Simulation summary

Calculations on NiCoAl2 [R3m] with GGA-PBE (remark: doubtful) yield a magnetic moment per atom of 0.39 μB per atom.
Calculations on LiCdCoF<sub>6</sub> [No. 163] (spins ferromagnetic) with LDA+U yield a magnetic moment per atom of 0.44 μB per atom.
With r²SCAN, we obtain for Ti<sub>2</sub>NbVSe<sub>8</sub> [No. 47] a magnetic moment per atom of 0.13 μB per atom.
With vdW-DF-C09, we obtain for Fe<sub>2</sub>PdNi [No. 123] (-1.5% biaxial strain in the (001) plane) a magnetic moment per atom of 1.60 μB per atom.
With GGA-PBEsol, we obtain for MnCoNi [No. 156] (-1.5% biaxial strain in the (0001) plane) (remark: doubtful) a magnetic moment per atom of 0.18 μB per atom.
With r²SCAN, we obtain for Fe5Si3 [P63/mcm] (-3.6% biaxial strain in the (0001) plane) a magnetic moment per atom of 1.01 μB per atom. Measurements on unstrained Fe5Si3 (D8_8 (Mn5Si3 type), P63/mcm) find a saturation moment per atom of 0.606 μB (0 K).
Calculations on TiMn<sub>2</sub>Ir<sub>5</sub>B<sub>2</sub> [No. 127] with GGA-PBE yield a magnetic moment per atom of 0.00 μB per atom.
Calculations on WReS<sub>2</sub>Se<sub>2</sub> [No. 187] with PBE+D3(BJ) yield a magnetic moment per atom of 0.07 μB per atom.
With rev-vdW-DF2, we obtain for TaNb<sub>2</sub>MoCo<sub>8</sub> [No. 115] a magnetic moment per atom of 0.16 μB per atom.
Calculations on Eu3STe2 [P-3m1] with WC yield a magnetic moment per atom of 3.49 μB per atom.
Calculations on K<sub>3</sub>NaCrCl<sub>6</sub> [No. 166] with LAK yield a magnetic moment per atom of 0.36 μB per atom.
With GGA-PBEsol, we obtain for Sr<sub>2</sub>HfMnO<sub>6</sub> [No. 123] (at 20 GPa) (remark: not the ground state) a magnetic moment per atom of 0.30 μB per atom.
With GGA-PBEsol, we obtain for Fe<sub>6</sub>TeSe<sub>5</sub> [No. 155] a magnetic moment per atom of 0.00 μB per atom.
With DFT-LDA, we obtain for SbFeO<sub>2</sub>F<sub>2</sub> [No. 15] (+2% biaxial strain in the (100) plane, other dimensions held) a magnetic moment per atom of 0.00 μB per atom.
Calculations on FeAlO<sub>3</sub> [No. 155] with HSE03 yield a magnetic moment per atom of 0.00 μB per atom. Experiment gives FeAlO3 (orthorhombic, Pna21) a saturation moment per atom of 0.08 μB (powder, approximate, spontaneous magnetization per Fe).
With SCAN, we obtain for TiMo3Co8 [P-4m2] a magnetic moment per atom of 1.04 μB per atom.
Calculations on a 2D form of cobalt dibromide with GGA-PBEsol yield a magnetic moment per atom of 1.00 μB per atom.
With r²SCAN, we obtain for RbNiBO3 [P212121] a magnetic moment per atom of 0.00 μB per atom.
With DFT-LDA, we obtain for Ni<sub>3</sub>Pd [No. 225] (at 4 GPa) a magnetic moment per atom of 0.42 μB per atom. Measurements on Ni0.75Pd0.25 (alloy, Fm-3m) at ambient pressure find a saturation moment per atom of 0.59 μB.
With HSE, we obtain for Bi2FeAlO6 [R-3] (+1% biaxial strain in the (0001) plane) a magnetic moment per atom of 0.50 μB per atom.
Calculations on manganese distannide [No. 140] with r²SCAN yield a magnetic moment per atom of 1.13 μB per atom.
Calculations on ScMn<sub>2</sub>AlAs [No. 107] with r²SCAN yield a magnetic moment per atom of 0.96 μB per atom.
With HSE, we obtain for Li2MnN2 [P-3m1] a magnetic moment per atom of 0.60 μB per atom.
With GGA-PBEsol, we obtain for Ce2TiAlO6 [P4/mmm] a magnetic moment per atom of 0.30 μB per atom.